First-principles data

With r²SCAN, we obtain for Hf₂NbTl [Cmcm] a V/N of 20.8 Å³/atom. Calculations on Y₄CGa₂ [I4/mmm] with vdW-DF-cx yield a V/N of 23.5 Å³/atom. Calculations on cubic rubidium nickel trifluoride [Pm3̄m] with PBEsol yield a V/N of 13.2 Å³/atom. In experiments on RbNiF3 (P63/mmc), the volume is 14.10 Å³/atom (diffraction). With PET-OMat-S (machine-learned potential), we obtain for Zr₂Ta₂FeCo [P42₁2] a V/N of 16.9 Å³/atom. With PBEsol, we obtain for MgNb₂S₄ [Pnnm] a V/N of 17.6 Å³/atom. Calculations on FeCu₂Au [R3̄m] with PET-OMat-S (machine-learned potential) yield a V/N of 13.8 Å³/atom. Calculations on quaternary Heusler CrFeCoGe [F-43m] (+1.6% biaxial strain in the (001) plane) with r2SCAN+rVV10 yield a V/N of 11.4 Å³/atom. With PBEsol, we obtain for In₃Al₂N₂P₃ [R3m] ((0001) in-plane biaxial strain of -1%) a V/N of 18.9 Å³/atom. With PBEsol, we obtain for Sr₂LiAuO₄ [P4/mmm] a V/N of 13.7 Å³/atom. Calculations on Nb5Si3 [I4/mcm] (-2.4% biaxial strain in the (110) plane) with r²SCAN yield a V/N of 15.6 Å³/atom. Experimentally, unstrained Nb5Si3 (I4/mcm) has a volume of 15.91 Å³/atom (diffraction). With PBEsol, we obtain for Mn₂AuSnS₄ [I4̄2m] a V/N of 21.7 Å³/atom. With PBEsol, we obtain for La3In2Ge4 [C2/m] a V/N of 24.4 Å³/atom. With PBEsol, we obtain for Ta₇V [Pmmm] a V/N of 17.2 Å³/atom. With r²SCAN, we obtain for Cr₃W₂ [C2/m] a V/N of 13.3 Å³/atom. Calculations on KMnVF6 [P312] (-1% biaxial strain in the (0001) plane) with CHGNet 0.3.0 (machine-learned potential) yield a V/N of 16.8 Å³/atom. Calculations on Re₃Si [Fm3̄m] with HSE06 yield a V/N of 13.9 Å³/atom.